HfO2 (space group I41/amd) by PBE → volume 29.9 Å³ per atom [experiment: HfO2 (P21/c): volume 11.53 Å³/atom (diffraction)]
AlGa$_5$N$_6$ (space group No. 8) by RPBE → volume 11.9 Å³ per atom
NaTlCl$_2$ (space group No. 123) by PET-OMat-S (machine-learned potential) → volume 25.6 Å³ per atom
cubic perovskite lead metastannate (space group No. 221), starting from the Pm-3m structure by LDA → volume 13.0 Å³ per atom [experiment: PbSnO3 (Fd-3m): volume 15.39 Å³/atom (diffraction)]
AlGaN$_2$ (space group No. 156), biaxial ε$_∥$ = +1.5%, (10-10) plane by RPBE → volume 11.7 Å³ per atom
WNb$_3$O$_8$ (space group No. 65), biaxial ε$_∥$ = -2%, (010) plane by r²SCAN → volume 11.3 Å³ per atom
Cd$_2$SSe (space group No. 156) by r²SCAN → volume 27.1 Å³ per atom
AlIn$_2$P$_2$As (space group No. 8), uniaxial [010] strain of -1% by PBEsol → volume 24.3 Å³ per atom
Ruddlesden–Popper TiLaLiO$_4$ by PET-OMAD-S (machine-learned potential) (remark: doubtful: it relaxed to a cell whose proportions differ from the given one's by over 8%) → volume 12.0 Å³ per atom [experiment: volume 12.28 Å³/atom (diffraction)]
Ge$_5$S$_2$Se$_3$ (space group No. 12) by MACE-MPA-0 (machine-learned potential) → volume 21.7 Å³ per atom
Ga$_6$AsN$_5$ (space group No. 157), biaxial ε$_∥$ = +2.4%, (0001) plane by GFN1-xTB (tight binding) → volume 14.9 Å³ per atom
A7 antimony, uniaxial [1-100] strain of -2.25% by r²SCAN → volume 31.3 Å³ per atom [experiment: unstrained Sb (R-3m): volume 29.99 Å³/atom (78 K, diffraction)]
Hf3S5Se (space group P3m1) by PET-OMAD-S+D3(BJ) (machine-learned potential) → volume 20.6 Å³ per atom
ZrW$_3$Se$_8$ (space group No. 25) by PBE+D3(BJ) → volume 20.8 Å³ per atom
V$_2$MoNbO$_8$ (space group No. 47) by PBE → volume 11.0 Å³ per atom
In2Ga2SbAs3 (space group Pm) by PET-OMat-S (machine-learned potential) → volume 28.2 Å³ per atom
K$_2$CoF$_4$ (potassium tetrafluorocobaltate(II)) (space group No. 69) by PBE+U → volume 15.9 Å³ per atom
SnPbAu$_2$O$_4$ (space group No. 164) by PBE → volume 17.7 Å³ per atom
AlSc$_4$N$_5$ (space group No. 71), biaxial ε$_∥$ = +3%, (001) plane by PBEsol → volume 11.2 Å³ per atom
NaAgCl2 (space group P-3m1), -0.75% biaxial strain in the (0001) plane by LDA → volume 20.1 Å³ per atom
LaYO$_3$ (lanthanum yttrium oxide) (space group No. 156) by PBE → volume 15.3 Å³ per atom
SiGe (space group No. 156), uniaxial [1-100] strain of -1.5% by Tersoff (force field) → volume 21.1 Å³ per atom
WNb$_2$TaC$_2$ (space group No. 156), biaxial ε$_∥$ = -1%, (0001) plane by MACE-MPA-0 (machine-learned potential) → volume 13.4 Å³ per atom
Al$_4$CuPt (space group No. 123), pressurized to 6 GPa by rev-vdW-DF2 → volume 16.1 Å³ per atom
Cd4ZnSe4Te (space group R3m), +1% uniaxial strain along [0001] by MACE-MPA-0+D3(BJ) (machine-learned potential) → volume 28.9 Å³ per atom
Ga$_2$YLaO$_6$ (space group No. 121) by PBEsol → volume 11.2 Å³ per atom
Zn$_3$HgCdS$_5$ (space group No. 160), biaxial ε$_∥$ = -1.5%, (11-20) plane by LDA → volume 20.6 Å³ per atom
Ni$_5$Fe$_2$Co$_3$ (space group No. 123) by SevenNet-0 (machine-learned potential) → volume 11.1 Å³ per atom
HgCdSSe (space group No. 156) by Stillinger-Weber (force field) → volume 26.4 Å³ per atom
NbP (space group I41md) by PBE → volume 16.1 Å³ per atom
Co$_4$Tb$_4$Ge$_7$ (space group No. 139) by PBE → volume 17.1 Å³ per atom
CuAl$_2$ (space group No. 164), biaxial ε$_∥$ = +1%, (0001) plane by WC → volume 14.7 Å³ per atom [experiment: unstrained CuAl2 (I4/mcm): volume 14.96 Å³/atom (diffraction)]